Calculated properties

M-YTaO4 (C2/c) | DFT (PBEsol) | formation energy -3.37 eV per atom [observed: formation enthalpy -2067 kJ/mol, or -3.571 eV/atom (powder, 298 K, oxide melt solution calorimetry)]
HgSnBaO<sub>2</sub>Cl<sub>2</sub> (Cm, no. 8) | MACE-MPA-0 (machine-learned potential) | Voigt–Reuss–Hill shear modulus 12.82 GPa | aggregate Young's modulus Y (VRH) 33.44 GPa | Poisson's ratio ν<sub>H</sub> in the Hill approximation 0.305 | polycrystalline longitudinal sound velocity 2.881 km/s | polycrystalline transverse sound velocity 1.527 km/s | Debye temperature from elastic wave velocities 175.8 K
TaSi<sub>4</sub>C<sub>5</sub> (P3m1, no. 156) | RPA@r2SCAN | formation energy -0.15 eV per atom
ordered Mg<sub>0.4</sub>Zn<sub>0.6</sub>O (I-4m2, no. 119), -3% (001) biaxial strain, out-of-plane dimension fixed | hybrid DFT (HSE06) | calculated electronic band gap 3.26 eV [observed: Mg0.4Zn0.6O (alloy, wurtzite, P63mc): optical gap 4.35 eV (film, 298 K, approximate, excitonic absorption edge, barrier layers, optical transmittance)]
SnZn<sub>2</sub>CdSr (Imm2, no. 44) | DFT (PBEsol) | lowest ω<sub>opt</sub>(Γ) (< 0 if imaginary) 54.34 cm-1 | electron-phonon coupling strength λ 0.528 | electronic MFP λ<sub>e</sub> (T = 300 K) 6.979 nm
LuBrI<sub>2</sub> (P2<sub>1</sub>/m, no. 11), lattice parameters set to LaBrI<sub>2</sub> values | DFT (r2SCAN) | lowest ω<sub>opt</sub>(Γ) (< 0 if imaginary) 21.77 cm-1 | ⟨ε<sub>∞</sub>⟩ 4.649 | directionally averaged long-wavelength refractive index 2.156
CuAuPtHf (I-4m2, no. 119) | PET-MAD-S 1.6 (machine-learned potential) | bulk modulus B<sub>0</sub> 172 GPa
TlSbTe<sub>2</sub> (R3m, no. 160) | hybrid DFT (HSE06) (remark: without LO-TO splitting) | highest Γ-point phonon frequency 149 cm-1
B3 AlSb, -1% axial strain in the [110] direction | PET-MAD-S 1.6 (machine-learned potential) | strain energy per atom 0.719 meV/atom | uniaxial stress (tension positive) -0.744 GPa
Zr<sub>3</sub>SSe<sub>5</sub> (P3m1, no. 156), at 2 GPa | PET-OMAD-S+D3(BJ) (machine-learned potential) | V/N 21.4 Å^3/atom
LuNaTe<sub>2</sub> (P-3m1, no. 164) | BEEF-vdW (remark: doubtful: the pseudopotential, basis or grid may have caused an error) | lowest ω<sub>opt</sub>(Γ) (< 0 if imaginary) 24.93 cm-1
HgBe<sub>4</sub>S<sub>5</sub> (R3m, no. 160) | DFT (PBEsol) | formation energy -0.84 eV per atom
PbSrCs<sub>2</sub>Cl<sub>6</sub> (Fm-3m, no. 225) | DFT (LDA) | formation energy -2.06 eV per atom
AlB<sub>2</sub> (P6/mmm, no. 191) | WC+SOC | electronic density of states near the Fermi level (within about 0.2 eV) 0.124 states/eV per atom
SrLiP (P-6m2, no. 187) | DFT (r2SCAN) | lattice constant a 4.284 Å | unit cell dimension c 4.249 Å | calculated density 3.087 g/cm3 | mean nearest-neighbour distance 2.736 Å | average bond length from Sr to its 12 closest atoms 3.260 Å
MoV<sub>4</sub>C<sub>4</sub> (I4/m, no. 87) | r2SCAN+rVV10 | formation energy -0.58 eV per atom